Task: estimate the LDA (VWN) result for Heusler ScCo2Sn (+3% biaxial strain in the (001) plane, other dimensions held).
Answer: electronic density of states near the Fermi level (within about 0.2 eV) 0.493 states/eV per atom, average Fermi velocity 3.492 10⁵ m/s, spin polarization ratio near the Fermi energy 58.93 % and highest spin moment of any atom 0.635 Bohr magnetons
In the lab, unstrained ScCo2Sn (Fm-3m) shows an ordered moment of 0.55 μB (for Co, magnetization at 5 K).

Task: estimate the RS-DDH result for trigonal RbZnGaBr6 [P312, trigonal] (on the lattice of RbZnInBr6).
Answer: calculated min. direct gap 4.842 eV

Task: estimate the PET-MAD-S 1.6 (machine-learned potential) result for 9R perovskite BaSiO3 (-1.5% uniaxial strain along [1-100]).
Answer: average volume per atom 11.8 Å³/atom

Task: estimate the HSE06 result for orthorhombic Hg2Cd3S2Te3 [Imm2, orthorhombic].
Answer: calculated E_gap 0.61 eV

Q: What does PBEsol give for tetragonal NiTa7 [P4/mmm, tetragonal]?
A: The incompressibility is 211 GPa.

Q: What does PBEsol give for Ti2FeIr2CuGa2 [P-4m2]?
A: The average volume per atom is 13.4 Å³/atom.

Task: estimate the PET-OMat-S (machine-learned potential) result for cubic CaYCuSi [F-43m, cubic] (remark: without LO-TO splitting).
Answer: maximum zone-center phonon frequency (no LO-TO splitting) 234 cm^-1

Task: estimate the PBEsol result for tetragonal FeCu4S4 [I-42m, tetragonal] (at 1.5 GPa).
Answer: average volume per atom 15.8 Å³/atom

Q: What does HSE06 give for W2O3 [R-3c]?
A: The formation energy from the elements is -1.47 eV/atom.

Task: estimate the r2SCAN result for orthorhombic MgSiN2 [Pna2_1, orthorhombic] (+1.5% biaxial strain in the (100) plane).
Answer: wavenumber of the lowest-lying optical phonon at the Brillouin zone centre (negative if imaginary) 220.8 cm^-1, average ε∞ 4.110 and mean long-wavelength refractive index 2.027

Q: What does PET-MAD-S 1.6+D3(BJ) (machine-learned potential) give for monoclinic CdHgSe2 [Cm, monoclinic] (-1.5% biaxial strain in the (001) plane)?
A: The wavenumber of the lowest-lying optical phonon at the Brillouin zone centre (negative if imaginary) is 20.05 cm^-1.

Task: estimate the TPSS result for SrLaCu4Si4 [Cmmm] (remark: doubtful: it includes the strain energy of another functional's geometry).
Answer: formation energy from the elements -0.45 eV/atom

Q: What does PET-OMat-S (machine-learned potential) give for tetragonal LaRu2In2B [P4/mmm, tetragonal]?
A: The formation energy from the elements is -0.34 eV/atom.

Q: What does MACE-MPA-0 (machine-learned potential) give for trigonal KCaBiI6 [P312, trigonal]?
A: The Voigt–Reuss–Hill shear modulus is 3.08 GPa, the E_Hill is 8.18 GPa, the elastic tensor component C11 is 17.11 GPa, the elastic tensor component C12 is 9.10 GPa, the elastic tensor component C13 is 4.75 GPa and the elastic tensor component C33 is 7.67 GPa.

Q: What does MACE-MPA-0 (machine-learned potential) give for tetragonal Ca3AgIn2 [P4/mmm, tetragonal]?
A: The Voigt–Reuss–Hill shear modulus is 18.36 GPa, the E_Hill is 46.02 GPa, the elastic tensor component C11 is 49.47 GPa, the elastic tensor component C12 is 18.13 GPa, the elastic tensor component C13 is 26.18 GPa and the elastic tensor component C33 is 39.94 GPa.

Task: estimate the r²SCAN+D3(BJ) result for rhombohedral BaSrZr2O6 [R3, rhombohedral].
Answer: calculated E_gap 5.25 eV

Task: estimate the PBEsol result for tetragonal Tl2ZnSiTe4 [I-42m, tetragonal].
Answer: average volume per atom 29.1 Å³/atom

Task: estimate the HISS result for trigonal In3N2P [P3m1, trigonal] (+1% uniaxial strain along [11-20]).
Answer: electronic density of states near the Fermi level (within about 0.4 eV) 0.036 states/eV per atom, strain-induced change in total energy 0.790 meV/atom and σ (uniaxial, tension positive) 1.378 GPa

Task: estimate the PBEsol result for rhombohedral La3FeBi [R3m, rhombohedral] (+2% biaxial strain in the (0001) plane).
Answer: electronic density of states near the Fermi level (within about 0.2 eV) 0.879 states/eV per atom, strain-induced change in total energy 7.824 meV/atom and mean biaxial stress (tension positive) 2.139 GPa

Task: estimate the r2SCAN result for Ir2PdMg3 [Cmmm].
Answer: mass density 10.42 g/cm3, average nearest-neighbor distance ⟨dNN⟩ 2.680 angstrom, cell length a 4.358 angstrom, unit cell dimension b 13.10 angstrom, length of lattice vector c 3.149 angstrom and Mg-site bond length averaged over the 8 nearest neighbours 2.690 angstrom

Task: estimate the HSEsol+SOC result for orthorhombic MoPt2 [Immm, orthorhombic] (-3% uniaxial strain along [010], other dimensions held).
Answer: calculated E_gap 0.00 eV

Q: What does HSE06 give for RbZn4P2As [P4/mmm]?
A: The average volume per atom is 21.8 Å³/atom.

Q: What does PBEsol give for rhombohedral SrSnS2 [R-3m, rhombohedral] (on the lattice of SrPbS2) (remark: without LO-TO splitting)?
A: The maximum zone-center phonon frequency (no LO-TO splitting) is 232 cm^-1.

Q: What does LDA give for tetragonal InNbO4 [I4_1/a, tetragonal]?
A: The calculated E_gap is 2.04 eV.

Task: estimate the HSE06+D3 result for monoclinic ZrS2Br2 [C2/m, monoclinic].
Answer: average volume per atom 27.2 Å³/atom

Q: What does SevenNet-0 (machine-learned potential) give for rhombohedral Na5Al2 [R-3m, rhombohedral]?
A: The formation energy from the elements is 0.13 eV/atom.

Q: What does PBEsol give for CaSc2HfO6 [R-3]?
A: The formation energy from the elements is -3.46 eV/atom.

Task: estimate the PET-OMAD-S (machine-learned potential) result for HfPtSi [P-62m].
Answer: Voigt–Reuss–Hill shear modulus 74.90 GPa, E_Hill 197.6 GPa, ΔE (vs. Pnma phase) 68.10 meV/atom, Poisson's ratio νH in the Hill approximation 0.319, longitudinal wave velocity of the polycrystalline aggregate 4.484 km/s and speed of sound (shear waves, polycrystal) 2.312 km/s

Q: What does rev-vdW-DF2 give for rock-salt CdO?
A: The average volume per atom is 13.5 Å³/atom.
Experiment gives it a volume of 12.94 Å³/atom (diffraction).

Q: What does r2SCAN give for cubic FrRbTiCl6 [F-43m, cubic]?
A: The formation energy from the elements is -2.12 eV/atom.

Task: estimate the PBEsol result for orthorhombic Sr2PbO4 [Cmce, orthorhombic].
Answer: calculated E_gap 1.54 eV
Measurements on Sr2PbO4 (Pbam) find an optical gap of 1.75 eV (roughly, at room temperature, by diffuse reflectance, on a powder).

Task: estimate the r²SCAN+D3(BJ) result for YAg [Pm-3m].
Answer: electronic density of states near the Fermi level (within about 0.2 eV) 0.575 states/eV per atom, average Fermi velocity 6.231 10⁵ m/s, polarization-averaged intraband plasma energy 5.148 eV and ρ0λ averaged over transport directions 12.41 10⁻¹⁶ Ω m²